When Mg2Sn (Fm-3m) at ambient pressure is measured, the volume is 25.73 Å³/atom (diffraction). With LAK, we obtain for antifluorite Mg2Sn in Fm-3m (at 1.5 GPa) a mean atomic volume of 25.7 Å3/atom.

As measured, BP (F-43m) at ambient pressure has a volume of 11.77 Å³/atom (diffraction). With GFN1-xTB (tight binding), we obtain for cubic BP (at p = 5 GPa) a mean atomic volume of 11.6 Å3/atom.

Calculations on Zr<sub>2</sub>VCN<sub>2</sub> in I4mm with PET-OMAD-S (machine-learned potential) yield a mean atomic volume of 11.1 Å3/atom.

Calculations on GaAl<sub>2</sub>As<sub>3</sub> in P3m1 with GFN1-xTB (tight binding) yield a mean atomic volume of 22.4 Å3/atom.

Calculations on TaW<sub>2</sub>N<sub>3</sub> in P-6m2 with DFT (PBEsol) yield a mean atomic volume of 10.2 Å3/atom.

Calculations on ordered Mg<sub>0.75</sub>Hg<sub>0.25</sub>Se in P-43m with rev-vdW-DF2 yield a mean atomic volume of 28.1 Å3/atom.

When Ti (P63/mmc) is measured, the volume is 17.66 Å³/atom (diffraction). Calculations on hcp Ti with DFT (LDA) yield a mean atomic volume of 16.1 Å3/atom.

When ZrPtGe (Pnma) at ambient pressure is measured, the volume is 16.91 Å³/atom (295 K, diffraction). With DFT (PBEsol), we obtain for ZrPtGe in F-43m (at 3 GPa) a mean atomic volume of 18.8 Å3/atom.

Measurements on LaAlO3 (Pm-3m) find a volume of 11.11 Å³/atom (diffraction). Calculations on LaAlO<sub>3</sub> in P-6m2 with DFT (LDA) yield a mean atomic volume of 16.1 Å3/atom.

In the lab, unstrained NaNO2 (Imm2) shows a volume of 13.83 Å³/atom (diffraction). Calculations on ferroelectric NaNO<sub>2</sub> (+1% isotropic strain within the (010) plane) with MACE-MPA-0 (machine-learned potential) yield a mean atomic volume of 14.2 Å3/atom.

With MACE-MPA-0 (machine-learned potential), we obtain for TiWC in R3m a mean atomic volume of 12.7 Å3/atom.

Calculations on TiMoN2 in P-6m2 with DFT (LDA) yield a mean atomic volume of 9.5 Å3/atom.